Computed values

With HSE06, we obtain for rock-salt YN in Fm-3m (+1.5% biaxial strain in the (001) plane) (remark: without LO-TO splitting) a highest Γ-point phonon frequency of 246 cm-1. Calculations on intermetallic CoNiAg4 in P4/mmm with PBEsol+SOC yield a net magnetic moment μ of 0.29 μ_B/atom. With MS-PBEl, we obtain for CsNbO3 (cesium niobate) in R3m a theoretical direct band gap of 4.185 eV. Calculations on the hafnium zirconium niobium nitride HfZr2NbN4 in P3m1 with r2SCAN+SOC yield a theoretical electronic band gap of 0.00 eV. Calculations on LaZr2NbO8 in I-4 with SevenNet-0+D3(BJ) (machine-learned potential) (remark: without LO-TO splitting) yield a highest Γ-point phonon frequency of 756 cm-1. Calculations on the sodium indium gallium hydride Na2InGaH4 in Amm2 (uniaxial strain ε = +0.8% along [001]) with r2SCAN (remark: without LO-TO splitting) yield a highest Γ-point phonon frequency of 1667 cm-1. With PBEsol, we obtain for the tungsten vanadium carbide WV3C4 in P-6m2 a stiffness matrix element C33 of 794.4 GPa, a stiffness matrix element C44 of 143.7 GPa, a Poisson's ratio (Voigt–Reuss–Hill average) of 0.274, a longitudinal wave velocity of the polycrystalline aggregate of 8.018 km s⁻¹, an isotropic aggregate V_S of 4.473 km s⁻¹ and a Debye characteristic temperature from elastic data of 703.7 K. With PET-OMAD-S (machine-learned potential), we obtain for intermetallic VZn2Al in P4/mmm a lowest zone-center optical phonon frequency (negative if imaginary) of 169.2 cm-1. Calculations on Ag2CdSiS4 in I-42m with r2SCAN yield an electron effective mass m* of 0.21 m0. Calculations on cinnabar (HgS) in P3221 with HSE06+D3(BJ) (remark: without LO-TO splitting) yield a highest Γ-point phonon frequency of 350 cm-1. In the lab, it shows a highest zone-centre phonon of 347.6 cm⁻¹ (cinnabar, powder, Raman spectroscopy). With r2SCAN, we obtain for ZrTa2Rh9 in P-3m1 (-1% uniaxial strain along [11-20]) an average Poisson strain of 0.249 %. With HSE06, we obtain for the rubidium gallium indium chloride RbGaIn2Cl6 in R3 a theoretical direct band gap of 4.060 eV, a hole eff. mass (directional harmonic avg.) of 2.785 m0, a stiffness matrix element C11 of 14.36 GPa, a stiffness matrix element C12 of 25.38 GPa, a stiffness matrix element C13 of 12.20 GPa and a stiffness matrix element C33 of 3.10 GPa. With Tersoff (force field), we obtain for Si3C in C2/m (remark: without LO-TO splitting) a highest Γ-point phonon frequency of 1164 cm-1. With LDA, we obtain for HfNbSe2Te2 in P-3m1 a V/N of 23.6 Å3/atom. Calculations on ordered Sn0.2Si0.4Ge0.4 in Cm with HSE06 yield a formation energy from the elements of 0.08 eV/atom. With PBEsol, we obtain for intermetallic ZrFeCo4 in F-43m a net magnetic moment μ of 1.25 μ_B/atom.